DFT results

hybrid DFT (HSE06) run on Sc2BiO2 (space group I4/mmm) finished: average volume per atom = 17.1 Å³ per atom
SevenNet-0 (machine-learned potential) run on LaTeSe2O (space group P4/nmm) finished: average volume per atom = 25.0 Å³ per atom
DFT (PBEsol) run on orthorhombic Sn4Cd2Te3S3 (space group Amm2) finished: average volume per atom = 26.3 Å³ per atom
hybrid DFT (HSE06) run on BeZnCd8S4Te6 (space group Pm) finished: average volume per atom = 29.2 Å³ per atom
rVV10 run on Te5S (space group P1) finished: average volume per atom = 33.5 Å³ per atom
PBEsol+D3(BJ) run on orthorhombic CsKMgCdSb2 (space group Pmm2) finished: average volume per atom = 31.5 Å³ per atom
DFT (r2SCAN) run on Pd2CoNi3Sn8 (space group P1) finished: average volume per atom = 18.7 Å³ per atom
DFT (PBEsol) run on scheelite-type BaWO4 (space group I41/a) finished: average volume per atom = 16.4 Å³ per atom
DFT (r2SCAN) run on Y3PdAg2 (space group P4/mmm) finished: average volume per atom = 23.0 Å³ per atom
DFT (r2SCAN) run on tetragonal Ru-Co-Cu-Al compound Ru2CoCuAl2 (space group P4/mmm) finished: average volume per atom = 12.4 Å³ per atom
r2SCAN+D4 run on delafossite CuAlO2 (space group R-3m) finished: average volume per atom = 9.8 Å³ per atom; vs expt.: volume = 10.04 Å³/atom (diffraction)
DFT (r2SCAN) run on tetragonal Rh-Pt-Ni-Al compound RhPt2Ni2Al5 (space group P4/mmm) finished: average volume per atom = 13.1 Å³ per atom
hybrid DFT (HSE06) run on HgZn4STe4 (space group R3m) finished: average volume per atom = 28.3 Å³ per atom
MACE-MPA-0 (machine-learned potential) run on trigonal barium lanthanum zinc silicide (BaLaZn2Si2) (space group P-3m1) finished: average volume per atom = 24.9 Å³ per atom
MACE-MPA-0 (machine-learned potential) run on cubic cesium cadmium nickel fluoride (Cs2CdNiF6) (space group Fm-3m) (remark: not the ground state) finished: average volume per atom = 17.1 Å³ per atom
PET-MAD-S 1.6 (machine-learned potential) run on orthorhombic Ga3BP4 (space group Amm2) finished: average volume per atom = 18.9 Å³ per atom